First-principles data

Compound, Space group, System, Method, Remark, Result, measured
Ag-Cu-In compound AgCu3In2, "Amm2, No. 38", "(001)-plane biaxial strain: +2.4%, cell clamped out of plane", PBEsol, -, density of states N(E) averaged over approximately EF ± 0.2 eV 0.270 states/eV per atom; average in-plane stress (tensile positive) 4.697 GPa, -
CoNiGeSi, "Pmn2_1, No. 31", -0.75% uniaxial deformation along [100], PBE, -, density of states N(E) averaged over approximately EF ± 0.2 eV 0.376 states/eV per atom, -
Ru2AsSe, "Pmm2, No. 25", -, PBEsol, -, density of states N(E) averaged over approximately EF ± 0.2 eV 0.566 states/eV per atom; avg. Fermi velocity vF 3.341 10⁵ m/s, -
magnesium copper oxide (Mg2Cu3O5), "R3m, No. 160", -, PBE, -, density of states N(E) averaged over approximately EF ± 0.2 eV 0.742 states/eV per atom, -
Pd-Al compound PdAl, "Pnma, No. 62", -, PBEsol, doubtful: it relaxed to a cell whose proportions differ from the given one's by over 8%, density of states N(E) averaged over approximately EF ± 0.2 eV 0.304 states/eV per atom, -
molybdenum iron cobalt boride (Mo4FeCoB4), "P4/m, No. 83", (110) plane strained biaxially by -2%, LDA, -, density of states N(E) averaged over approximately EF ± 0.2 eV 0.587 states/eV per atom; spin polarization P close to the Fermi level -10.23 %; highest spin moment of any atom 1.951 Bohr magnetons, -
tantalum tungsten molybdenum phosphide (TaWMoP3), "Cm, No. 8", -, PBEsol, -, density of states N(E) averaged over approximately EF ± 0.2 eV 0.484 states/eV per atom, -
TaMoS2Se2, P-6m2, -2% biaxial strain in the (0001) plane, PBE+D3(BJ), -, density of states N(E) averaged over approximately EF ± 0.2 eV 0.531 states/eV per atom; strain energy 12.51 meV atom⁻¹; average in-plane stress (tensile positive) -5.065 GPa, -
Mn-Fe compound MnFe4, "I4/mmm, No. 139", -, SCAN, -, density of states N(E) averaged over approximately EF ± 0.2 eV 0.827 states/eV per atom; spin polarization P close to the Fermi level -49.98 %; highest spin moment of any atom 3.012 Bohr magnetons, -
InGaNSb, "R3m, No. 160", -, PBE, -, "density of states N(E) averaged over approximately EF ± 0.2 eV 0.242 states/eV per atom; avg. Fermi velocity vF 4.361 10⁵ m/s; intraband plasma frequency ωp (E ∥ c) 1.921 eV; product of resistivity and electron mean free path, averaged over directions 36.85 10⁻¹⁶ Ω m²; product of resistivity and electron mean free path in the ab plane 30.37 10⁻¹⁶ Ω m²; ρλ figure of merit for c-axis transport 64.31 10⁻¹⁶ Ω m²", -
NbSiC2, "P3m1, No. 156", -, PBEsol, -, density of states N(E) averaged over approximately EF ± 0.2 eV 0.238 states/eV per atom, -
L12 TiRh3, -, lattice fixed to that of TiPd3, PBEsol, -, density of states N(E) averaged over approximately EF ± 0.2 eV 0.946 states/eV per atom; avg. Fermi velocity vF 3.922 10⁵ m/s, -
Hf2S, P63/mmc, at 8 GPa, PBE, "doubtful: the average over energy may be far from the value at the Fermi level itself, and can even change the other way", density of states N(E) averaged over approximately EF ± 0.2 eV 0.398 states/eV per atom, -
lanthanum yttrium telluride (LaYTe6), "Amm2, No. 38", (001) plane strained biaxially by +2.4%, PBE, doubtful, density of states N(E) averaged over approximately EF ± 0.2 eV 0.324 states/eV per atom, -
Ti-W compound TiW, "Cmmm, No. 65", -, vdW-DF-cx, -, density of states N(E) averaged over approximately EF ± 0.2 eV 1.417 states/eV per atom; avg. Fermi velocity vF 3.994 10⁵ m/s, -
Co-Ag-Cu compound Co4AgCu3, "I4/mmm, No. 139", +1.6% uniaxial deformation along [001], LDA, -, density of states N(E) averaged over approximately EF ± 0.2 eV 1.042 states/eV per atom; spin polarization P close to the Fermi level -72.62 %; highest spin moment of any atom 1.757 Bohr magnetons, -
MnRuCo2Pb2, P-3m1, -, PBE, -, density of states N(E) averaged over approximately EF ± 0.2 eV 0.548 states/eV per atom; spin polarization P close to the Fermi level 19.29 %; highest spin moment of any atom 3.331 Bohr magnetons, -
Hg-Al compound Hg3Al, "I4/mmm, No. 139", -, PBE, -, density of states N(E) averaged over approximately EF ± 0.2 eV 0.348 states/eV per atom; avg. Fermi velocity vF 11.70 10⁵ m/s, -
In-Ag-Sn compound In2Ag3Sn2, "C2/m, No. 12", "+0.75% shear, axes [100] and [010]", PBE, -, density of states N(E) averaged over approximately EF ± 0.2 eV 0.345 states/eV per atom; strain energy -0.056 meV atom⁻¹; τ 0.045 GPa, -
manganese platinum antimonide (MnPtSb), "F-43m, No. 216", -, r2SCAN, -, density of states N(E) averaged over approximately EF ± 0.2 eV 0.302 states/eV per atom; avg. Fermi velocity vF 8.129 10⁵ m/s; spin polarization P close to the Fermi level 42.19 %; highest spin moment of any atom 4.121 Bohr magnetons, "ordered moment 4.02 μB (for Mn, XMCD sum rules)"
Ru-Pt-Ni compound Ru2PtNi, "P2/m, No. 10", -, PBEsol, -, density of states N(E) averaged over approximately EF ± 0.2 eV 1.527 states/eV per atom; avg. Fermi velocity vF 3.019 10⁵ m/s, -
PbCuO2, P4/nmm, -, LDA, -, density of states N(E) averaged over approximately EF ± 0.2 eV 0.260 states/eV per atom, -
Ag-In-Bi compound AgInBi2, "Immm, No. 71", "(001)-plane biaxial strain: +2%, cell clamped out of plane", MS2, -, density of states N(E) averaged over approximately EF ± 0.2 eV 0.512 states/eV per atom; avg. Fermi velocity vF 8.310 10⁵ m/s, -
ScPb2BiS6, Fm-3m, -, r2SCAN, -, density of states N(E) averaged over approximately EF ± 0.2 eV 0.562 states/eV per atom, -